Ti₂In₂N in R3̄m by SevenNet-0 (machine-learned potential) → E_f -0.86 eV per atom
SrAlSiH in P3m1, (11-20) surface, 8.4 Å film by PBEsol → ionization potential (IP) 4.08 eV
TiSnPtS6 in R3, sheet, 4 layers by HSEsol (remark: doubtful: the cells may differ in a second way, such as a distortion that only some of them made, so their differences needn't come from the stated change) → calculated energy band gap 1.52 eV
HgGaTeI in P3m1, isolated sheet, thickness of 2 layers by r2SCAN+rVV10 (remark: doubtful) → ionization potential (IP) 4.96 eV
Sc3Co2Ga in P4/mmm by PBEsol+DMFT → maximum long-time d-shell magnetic moment in the paramagnetic phase 0.289 μB, largest instantaneous d-shell magnetic moment 1.430 μB
Ti₂RuNiGe₂(100) slab in Pmn2₁, 3.8 Å thick by HSE03 → calculated energy band gap 0.00 eV
PdCo₂NiGe₂ in P3m1, Mn substituting for Ni, 1-in-6 replacement by HSE06 (remark: doubtful: it includes the strain energy of another functional's geometry) → energy of substitution 0.26 eV
K₂NaSbO₄(100) slab in I4̄, 15.3 Å thick by HSE06 → calculated energy band gap 4.18 eV
RhZn7 in Fm-3m, Pt substituting for Rh, 1 in 4 by OFR2 (remark: doubtful: it includes the strain energy of another functional's geometry) → energy of substitution -0.07 eV
SiGe in Pmm2, Mg substituting for Si (site 3 of 5), 1 in 16 by r2SCAN+rVV10 → energy of substitution 1.76 eV
TaNbMo₂ in Pmmm, neutral Ta-on-Mo antisite (next to 4 Mo and 4 Ta), supercell of 32 atoms by r2SCAN → density of states within about 0.4 eV of the Fermi energy 0.727 states/eV per atom
SrSnS₂(010) slab in Cm, 5.9 Å thick by HSE06 → ionization potential (IP) 4.14 eV
Cs₂ThI₆(101̄0) slab in P3̄m1, 14.5 Å thick by r2SCAN+rVV10 → ionization potential (IP) 5.80 eV
Ag₂Zn₈Ga(100) slab in C2/m, 20.1 Å thick by HSE12 (remark: doubtful: it includes the strain energy of another functional's geometry) → surface formation energy 0.96 J m-2
FeAl in Imma by PBEsol → E_f -0.28 eV per atom; vs experiment: FeAl (Pm-3m): formation enthalpy -50 kJ/mol (thermochemical measurement)
V₉Te₇Se in P1 by LDA (remark: doubtful: it includes the strain energy of another functional's geometry) → mixing energy relative to V₉Se₈ and V₉Te₈ in the P1 structure 5.629 meV/atom